DFT results

With DFT (r2SCAN), we obtain for SrGaBS4 [P4/nbm, no. 125] (remark: doubtful) a directionally averaged hole effective mass (harmonic mean) of 0.723 m₀.

With r2SCAN50, we obtain for Ba3In2O6 [I4/mmm, no. 139] (under uniaxial strain of +2% in the [110] direction, other dimensions fixed) a calculated band-gap energy of 5.04 eV. Measurements on unstrained Ba3In2O6 (tetragonal, I4/mmm) find a band gap of 2.8 eV (powder).

With DFT (PBEsol), we obtain for ZnGa2Se3Te [P1, no. 1] a volume per atom of 25.1 Å^3/atom.

With DFT (PBEsol), we obtain for SnSi3Ge3C [Cm, no. 8] a speed of sound (longitudinal, polycrystalline) of 5.640 km/s, a S-wave velocity of the polycrystalline material of 3.134 km/s and an elastic Debye temperature θD of 386.9 K.

Calculations on V2Ni2PtPd [Pmm2] (-1.5% biaxial strain in the (100) plane, other dimensions held) with DFT (r2SCAN) yield a mean NN distance of 2.538 Å, a shortest Pd–neighbor distance in the first coordination shell of 2.562 Å and a longest center-to-vertex distance in the Pd coordination polyhedron of 2.666 Å.

With GFN1-xTB (tight binding), we obtain for GaAl4P2As3 [I-4m2, no. 119] ([110] axis strained uniaxially by -1.5%) an energy difference ΔE with respect to the unstrained lattice of 0.843 meV/atom and a uniaxial stress (tension positive) of -0.819 GPa.

Calculations on Ca2HgGe [Fm-3m, no. 225] with MACE-MPA-0 (machine-learned potential) (remark: without LO-TO splitting) yield a highest optical phonon frequency at Γ of 163 cm^-1.

Calculations on Ca2La2IrRu3Sn4 [Fmm2, no. 42] with DFT (PBEsol) yield a DOS within ~0.4 eV of EF of 0.615 states/eV per atom, a VRH shear modulus G of 33.32 GPa, an E_Hill of 86.77 GPa, a maximum zone-centre phonon frequency ω_max of the modelled cell of 221.2 cm^-1, an E_mix (ref. CaLaRu2Sn2 and CaLaIr2Sn2, both P4mm) of -3.032 meV/atom and a Poisson's ratio from the Hill-averaged bulk and shear moduli of 0.302.

With DFT (r2SCAN), we obtain for CaAuCd3 [I4mm, no. 107] a DOS within ~0.2 eV of EF of 0.484 states/eV per atom.

With HSE12s+SOC, we obtain for InGaSb2 [Pmm2, no. 25] (remark: doubtful) a mean carrier speed at the Fermi energy of 12.41 10⁵ m/s.

With r2SCAN+SOC, we obtain for L12 Pt3In [Pm-3m, no. 221] (remark: doubtful: it includes the strain energy of another functional's geometry) a formation energy per atom of -0.39 eV per atom.

Calculations on ZrPt3S8 [P-3m1, no. 164] with r2SCAN+D3(BJ) yield a softest optical mode frequency at q = 0 (negative if unstable) of -109.0 cm^-1.